First-principles data

V3KO7 [Pmmn, No. 59] | r2SCAN+U | volume: 15 Å³ per atom
GaEuSi [P-6m2, No. 187] | r²SCAN | bulk modulus: 65 GPa
Nb2SrO6 [Pnma, No. 62] | HSE06 | calculated least direct gap: 4.44 eV [measured: Nb2SrO6 (P21/c): band gap = 4.18 eV (powder, UV-vis diffuse reflectance absorption edge)]
Sn2CuZr [P4/nmm, No. 129], (1 1 2) surface plane | r²SCAN | work function: 4.4 eV
Co3O4 [Fd-3m, No. 227], (1 0 0) surface plane | r²SCAN (remark: may be polar) | surface energy: 1.8 J/m²
Al3Pt2Ca3 [Cmcm, No. 63] | r²SCAN | net moment: 0.0 μB per atom
LaSr4Se5 [I4/mmm, No. 139] | r²SCAN | volume: 30 Å³ per atom
MnZn7Mg24Te32 [P-43m, No. 215] | r2SCAN+rVV10 (remark: the magnetic order is undecided) | largest atomic moment: 4.41 μB | magnetisation: 0.03 T | lead of parallel spins over the best other order: 0.0 meV per magnetic atom
BaSn3S4 [Pm] | HSE06 | calculated least direct gap: 1.28 eV
VAs [P63/mmc] | r2SCAN+rVV10 | energy of formation: -0.7 eV per atom
Nb3Se2 [I4/mmm, No. 139] | r2SCAN+rVV10 | exfoliation energy: 29.5 meV/Å² | exfoliation energy without the dispersion term: 6.6 meV/Å²
SnBaLi2S4 [I-42m, No. 121] | r²SCAN | density: 3.45 g/cm³ | energy above competing phases: -38 meV/atom | cohesive energy: 3.99 eV/atom [measured: density = 3.52 g/cm³ (tetragonal, calculated from X-ray cell)]
Mg3Cd2Te5 [R3m] | HSE06 | calculated least direct gap: 2.23 eV
Ag(SO2)(AsF6) [P21/c] | DD-r2SCANH with spin-orbit coupling | excess of the least direct gap over the band gap by DD-r2SCANH: 0.00 eV
Ga2VTi3N2 [P3m1, No. 156] | r²SCAN | energy of formation: -1.2 eV per atom
IrFe15 [Pm-3m, No. 221] | r²SCAN | density: 8.94 g/cm³ | energy above competing phases: 0 meV/atom | cohesive energy: 4.87 eV/atom | states at Fermi level: 0.73 per eV per atom
ZnO2 [Pa-3, No. 205] | r2SCANh | calculated least direct gap: 4.20 eV | density: 5.64 g/cm³ | energy above competing phases: 225 meV/atom [measured: density = 5.6 g/cm³ (cubic, X-ray density, Z = 4)]
Y5AuTe4 [I4/m] | r²SCAN | volume: 29 Å³ per atom
Pd5Fe3 [Cmmm, No. 65] | r²SCAN | mean energy of a set of vacancies: 1.34 eV
In2Zn5Te8 [I-4m2, No. 119] | HSE06 with spin-orbit coupling where it matters, at 300 K | density-of-states mass of the holes in HSE06: 0.56 mₑ
MoLa6O12 [R-3, No. 148] | HSE06 | calculated band gap: 3.9 eV
SrLi3P2 [C2/m, No. 12] | r²SCAN | density: 2.58 g/cm³ | energy above competing phases: 11 meV/atom | cohesive energy: 3.18 eV/atom
Y2Ni15Cu2 [R-3m], (01-12) surface | r²SCAN | work function: 4.1 eV
SnAg6F12 [R-3, No. 148] | r2SCAN+rVV10 | density: 5.86 g/cm³ | energy above competing phases: 13 meV/atom | cohesive energy: 3.37 eV/atom | states at Fermi level: 0.42 per eV per atom